Simulation summary

Compound & Space group & Functional & Elastic constant C13 [GPa] & Elastic constant C33 [GPa] & Elastic constant C44 [GPa] & Largest spin moment on one atom [μB] & Poisson's ratio (Hill average) & measured \\
\hline
NpRu2Si2 & I4/mmm & GGA-PBEsol & 119.3 & 271.1 & 63.02 & 3.363 & 0.353 & ordered moment = 1.5 μB (for Np) \\